Computed values

| compound | symmetry | functional | V/N [Å³/atom] | measured |
|---|---|---|---|---|
| Se₄Y₂Zn spinel | - | DFT (r2SCAN) | 26.9 | - |
| InPt | C2/m, No. 12 | DFT (r2SCAN) | 18.9 | - |
| AlSbTeZn | P3m1, No. 156 | r2SCAN+rVV10 | 28.7 | - |
| K2Cu2ThSe4 | C2/m | DFT (r2SCAN) | 25.9 | - |
| γ''-NbNi₃ | - | DFT (r2SCAN) | 12.1 | volume = 12.14 Å³/atom (diffraction) |
| BaRh6Si4 | P-6m2 | DFT (r2SCAN) | 15.1 | - |
| BaO₄S | Pnma, No. 62 | DFT (r2SCAN) | 14.5 | volume = 14.44 Å³/atom (293 K, diffraction) |
| L10 CrPt | - | DFT (r2SCAN) | 14.3 | - |
| alpha-Ga₄GeO₈ | - | r2SCANh | 10.8 | volume = 10.84 Å³/atom (diffraction) |
| CdMgPo₂ | R3m, No. 160 | DFT (r2SCAN) | 37.6 | - |
| Cd₂S₄Si | I-42m, No. 121 | DFT (r2SCAN) | 24.7 | - |
| Mg₅Se₄Te | I-4m2, No. 119 | r2SCAN+rVV10 | 27.4 | - |